Simulation summary

When the (11-20) surface of B2NP (P3m1) (5.8 Å film) is calculated with GGA-PBEsol, the ionisation energy is 5.31 eV. When Ti3W3C5 (Cm) is calculated with GGA-PBEsol, the a-axis length is 5.258 Å, the b-axis length is 9.084 Å and the cell length c is 5.282 Å. Experiment gives bulk Ta2O5 (phase not stated) a band gap of 4.2 eV (300 K). When the Ta2O5(010) surface (Cmmm) (19.4 Å thick film) is calculated with PBE0@PBE, the computed electronic band gap is 3.48 eV. Experiment gives Na3AgS2 (Ibam) a = 6.38, b = 12.581, c = 6.896 Å (diffraction, on the paper's own axes). We ran r²SCAN on Na3AgS2 (Ibam) and found that its a-axis length is 6.381 Å, its b-axis length is 12.54 Å and its cell length c is 6.858 Å. When Nb substituting for Zr in ZrTiS4 (P-3m1) (1 in 4) is calculated with HSE06, the computed maximum bandgap in the neighbourhood of the Fermi energy is 0.468 eV and the computed gap between the highest occupied and lowest unoccupied levels is 0.000 eV. When the Hf2P2S(11-20) surface (P-3m1) (3.8 Å thick film) is calculated with revPBE, the WF is 4.36 eV. When an isolated sheet of TiMoSe4 (Pmma) (layer count 1) is calculated with PBE+D3(BJ), the mean nearest-neighbour (NN) spacing is 2.534 Å, the thickness d from the bottommost to the topmost atom is 3.342 Å, the a-axis length is 3.332 Å and the b-axis length is 5.852 Å. We ran HSE06@PBE on a neutral Se vacancy (site 4 of 4) in ordered Sn0.25Ge0.75Se (Pm) (32-atom simulation cell) and found that its computed maximum bandgap in the neighbourhood of the Fermi energy is 0.837 eV and its computed gap between the highest occupied and lowest unoccupied levels is 0.837 eV. We ran LDA on Ni at a substitutional site in Pt (Fm-3m) (3.7% Ni-doped) and found that its density of states within about 0.4 eV of the Fermi energy is 1.587 states/eV per atom. We ran r2SCAN+rVV10 on a neutral Pt vacancy in PtSiS (P213) (24-atom cell, μi = μi(pure element)) (remark: doubtful: it includes the strain energy of another functional's geometry) and found that its ΔEf is 4.98 eV. We ran GGA-PBEsol on the (110) surface of AlCu (P4/mmm) (7.9 Å film) and found that its mean nearest-neighbour (NN) spacing is 2.531 Å, its film thickness t from the outermost nuclear positions is 6.280 Å and its shortest interatomic distance is 2.441 Å. When the NbAs(100) surface (I41md) (5.2 Å thick film) is calculated with rev-vdW-DF2 (remark: doubtful: it includes the strain energy of another functional's geometry), the surface energy is 2.49 J m-2. Experiment gives Al2O3 (phase not stated) a mean surface energy of 0.9 J/m². We ran rSCAN on the θ-Al2O3(001) surface (10.9 Å thick film) (remark: doubtful: it includes the strain energy of another functional's geometry) and found that its surface energy is 1.68 J m-2. When the ordered Mg0.25Cd0.5Hg0.25Se(010) surface (Cm) (6.4 Å thick film) is calculated with HSE06@PBE, the electron affinity χ is 3.89 eV. When AgCuF4 (P21/c) is calculated with LDA, the density of states within about 0.4 eV of the Fermi energy is 0.618 states/eV per atom. We ran BLYP on a N atom occupying a C lattice site in NbC (I4/mmm) ((001)-oriented, in-plane biaxial strain of +1.6%, 1 of 16 sites doped) (remark: doubtful: it includes the strain energy of another functional's geometry) and found that its substitution energy E_sub is -0.87 eV. When the (10-10) surface of Cu2Al3 (P-3m1) (7.2 Å film) is calculated with GGA-PBE (remark: doubtful: the k-mesh, or the interpolation on it, may be too coarse), the density of states within about 0.2 eV of the Fermi energy is 0.407 states/eV per atom. When TiPdSi2 (Pmn21) is calculated with GGA-PBE, the density of states within about 0.2 eV of the Fermi energy is 0.436 states/eV per atom, the G_Hill is 37.36 GPa and the VRH Young's modulus is 103.1 GPa. We ran r²SCAN on Ba6N2AsP (Fm-3m) and found that its formation enthalpy is -0.91 eV per atom. When an isolated sheet of FeI2 (biaxial strain ε∥ = +0.5%) is calculated with PW91 (remark: not the ground state), the density of states within about 0.4 eV of the Fermi energy is 0.964 states/eV per atom, the degree of spin polarisation around EF is -97.80 % and the largest local magnetic moment (spin contribution) is 3.298 Bohr magnetons. We ran PET-OMat-S (machine-learned potential) on the HfSiSe(100) surface (P4/nmm) (3.6 Å thick film) and found that its surface energy is 0.99 J m-2. When a neutral S vacancy in ordered PbS0.5Se0.5 (R-3m) (28-atom simulation cell) is calculated with r²SCAN, the avg. 1NN radial relaxation around the defect (+ outward, − inward) is -0.052 Å and the maximum atomic displacement in the host lattice is 0.057 Å. We ran PBE+D3(BJ) on an isolated sheet of ZrTiSnSe6 (Cm) (2 layers thick) and found that its energy of cleavage is 0.44 J m-2. We ran MACE-MPA-0 (machine-learned potential) on L10 NiCu (P4/mmm) and found that its formation enthalpy is 0.05 eV per atom.